EuSe2 (I4/mcm): calculated and measured properties

Lattice constant a: calculated: PBEsol 6.242 Å; BLYP 6.531 Å; PBE 6.372 Å; LDA 6.177 Å; r2SCANh 6.395 Å; revPBE 6.44 Å; RPBE 6.466 Å; r2SCAN0 6.413 Å; vdW-DF2 6.595 Å; r2SCAN+rVV10 6.342 Å; rev-vdW-DF2 6.333 Å; r2SCAN 6.372 Å; HSE06 6.403 Å; PBE0 6.406 Å | measured: 6.396 Å (tetragonal, single crystal, 273 K, single-crystal X-ray diffraction)
Lattice constant c: calculated: HSE06 7.902 Å; vdW-DF3-opt2 7.556 Å; PBEsol 7.497 Å; r2SCAN+D4 7.654 Å; PBE0 7.894 Å; BLYP 7.938 Å; r2SCAN 7.67 Å; B3LYP 8.047 Å; optB88-vdW 7.634 Å; BEEF-vdW 7.848 Å; LDA 7.392 Å; AM05 7.534 Å; revPBE 7.838 Å; PBE 7.697 Å | measured: 7.859 Å (tetragonal, single crystal, 273 K, single-crystal X-ray diffraction)
Net moment: calculated: r2SCAN+D4 2.333 μB/atom; r2SCAN+rVV10 2.333 μB/atom; B3LYP 2.333 μB/atom; HSE06+D3 2.333 μB/atom; RPBE 2.33 μB/atom; LAK 2.333 μB/atom; r2SCAN+D3 2.333 μB/atom; revPBE 2.327 μB/atom; BEEF-vdW 2.333 μB/atom; HSE06 2.333 μB/atom; r2SCAN 2.333 μB/atom; PBE 2.32 μB/atom; BLYP 2.323 μB/atom; optB88-vdW 2.317 μB/atom | measured: 2.333 μB (saturation moment per atom, tetragonal, single crystal, in a saturating field, 2 K, isothermal magnetisation)